First-principles data

When RbLiSe [P4/nmm] is calculated with HSEsol, the theoretical E$_{g}$^dir is 3.39 eV, the mass per unit volume is 3.70 g cm⁻³ and the E$_{compound}$ − E$_{competing}$ phases is -42 meV per atom.

We ran r2SCAN+rVV10 on POBrF$_{2}$ [#62] and found that its theoretical E$_{g}$^dir is 5.63 eV.

We ran HSE06 on Zn2NBr [Pna21] and found that its theoretical E$_{g}$^dir is 3.38 eV. In the lab, it shows a band gap of 3.28 eV.

When K2MgF4 [I4/mmm] is calculated with HSE06, the theoretical E$_{g}$^dir is 9.11 eV.

We ran HSE06 on chalcopyrite cadmium silicon diphosphide and found that its theoretical E$_{g}$^dir is 2.02 eV, its mass per unit volume is 3.96 g cm⁻³ and its E$_{compound}$ − E$_{competing}$ phases is -105 meV per atom. Measurements on it find a smallest direct gap of 2.75 eV (chalcopyrite, 300 K, A, B, C transitions unresolved, electroreflectance) and a density of 4 g/cm³ (chalcopyrite).

We ran HSE06 on Zn$_{2}$B$_{2}$O$_{5}$ [#44] and found that its theoretical E$_{g}$^dir is 4.99 eV.

When SrBi$_{2}$O$_{6}$ [#162] is calculated with PBE, the theoretical E$_{g}$^dir is 1.46 eV.

We ran HSE06 on Ba$_{2}$LaInO$_{5}$ [#111] and found that its theoretical E$_{g}$^dir is 2.92 eV.